First-principles data

According to hybrid DFT (HSE06), α-lithium boronitride has a calculated least direct gap of 5.23 eV.
At the r²SCAN+U level, the lithium aluminum chromium oxide Li₂AlCrO₄ (space group P2/c, monoclinic) shows a calculated least direct gap of 4.06 eV.
At the hybrid DFT (HSE06) level, TiI₂F₂ (space group R3, rhombohedral) shows a calculated least direct gap of 2.04 eV.
According to DFT (PBE), mercury(II) sulfide (space group P3₂21, trigonal) has a calculated least direct gap of 1.87 eV. Measurements on it find a band gap of 2.1 eV (red form).
According to hybrid DFT (HSE06), Cs2KAs (space group P63/mmc) has a calculated least direct gap of 0.88 eV.
According to r²SCAN+U, lithium nickel dioxide (space group P1̄, triclinic) has a calculated least direct gap of 0.42 eV. In the lab, LiNiO2 (R-3m) shows a band gap of 0.4 eV (powder).
According to DFT (r2SCAN), zinc metaphosphate (space group P1, triclinic) has a calculated least direct gap of 5.58 eV.
At the DFT (r2SCAN) level, the rubidium palladium gold chloride RbPdAuCl₄ (space group P1̄, triclinic) shows a calculated least direct gap of 1.56 eV.
At the DFT (PBE) level, the potassium gold iodide KAuI₃ (space group C2/m, monoclinic) shows a calculated least direct gap of 0.92 eV.
According to r²SCAN+U, the nickel cobalt oxide Ni₂Co₃O₈ (space group R3̄m, rhombohedral) has a calculated least direct gap of 1.29 eV.
According to r²SCAN+rVV10, KBiPtHfO6 (space group R3) has a calculated least direct gap of 2.29 eV.
According to hybrid DFT (HSE06), the cesium sodium lanthanum antimonide Cs₂NaLaSb₂ (space group P4̄m2, tetragonal) has a calculated least direct gap of 2.03 eV.
At the r²SCANh level, the magnesium zinc sulfide Mg₃ZnS₄ (space group P6₃mc, hexagonal) shows a calculated least direct gap of 4.22 eV, a density of 2.53 g/cm³ and an energy above competing phases of 27 meV/atom.
According to DFT (r2SCAN), H₂B₄O₇ (space group P2₁, monoclinic) has a calculated least direct gap of 8.18 eV.
At the hybrid DFT (HSE06) level, the sodium silver oxide NaAgO (space group I4/mmm, tetragonal) shows a calculated least direct gap of 2.61 eV.
According to r²SCAN+U, the silver vanadium fluoride Ag₃VF₆ (space group C2/m, monoclinic) has a calculated least direct gap of 0.84 eV.
At the hybrid DFT (HSE06) level, schiavinatoite (NbBO₄) shows a calculated least direct gap of 4.33 eV, a density of 5.29 g/cm³ and an energy above competing phases of -33 meV/atom. Experimentally, it has a density of 5.27 g/cm³ (zircon type, X-ray density).
At the DFT (r2SCAN) level, the silver iron aluminum sulfide Ag₅Fe₃Al₂S₁₀ (space group Pm, monoclinic) shows a calculated least direct gap of 0.88 eV.
At the hybrid DFT (HSE06) level, intermetallic Ti₂VFe₄Al (space group R3̄m, rhombohedral) shows a calculated least direct gap of 0.47 eV.
According to DFT (r2SCAN), lithium tetrathiophosphate (space group I4̄2m, tetragonal) has a calculated least direct gap of 3.27 eV.
At the r²SCAN+U level, Sr4NiRe2O12 (space group R-3m) shows a calculated least direct gap of 2.27 eV.
According to hybrid DFT (HSE06), the thallium aluminum sulfide TlAlS₂ (space group I4/mcm, tetragonal) has a calculated least direct gap of 1.30 eV.
At the hybrid DFT (HSE06) level, Zr₃Te₄I₄ (space group P3m1, trigonal) shows a calculated least direct gap of 1.24 eV.
At the DFT (r2SCAN) level, the potassium copper fluoride KCuF₆ (space group R3̄, rhombohedral) shows a calculated least direct gap of 1.27 eV.
At the r²SCANh level, BiBa₂O₃I (space group P3m1, trigonal) shows a calculated least direct gap of 4.36 eV, a density of 4.90 g/cm³ and an energy above competing phases of 225 meV/atom.
At the hybrid DFT (HSE06) level, Na3HTe (space group Pm-3m) shows a calculated least direct gap of 3.74 eV.
At the hybrid DFT (HSE06) level, beryllium carbonate (space group P2₁3, cubic) shows a calculated least direct gap of 7.83 eV.
At the hybrid DFT (HSE06) level, dialuminum triselenide (space group Cc, monoclinic) shows a calculated least direct gap of 2.95 eV. Measurements on Al2Se3 (Cc) find a band gap of 3.1 eV (α, monoclinic).
According to DFT (PBE), Ca₂NI (space group R3̄m, rhombohedral) has a calculated least direct gap of 2.42 eV.
At the DFT (r2SCAN) level, lithium aluminum hexafluoride (space group R3, rhombohedral) shows a calculated least direct gap of 9.60 eV.
According to hybrid DFT (HSE06), GeH₃I (space group Cmc2₁, orthorhombic) has a calculated least direct gap of 4.55 eV.
At the hybrid DFT (HSE06) level, the barium calcium hafnium oxide BaCaHf₂O₆ (space group I4̄2m, tetragonal) shows a calculated least direct gap of 5.73 eV.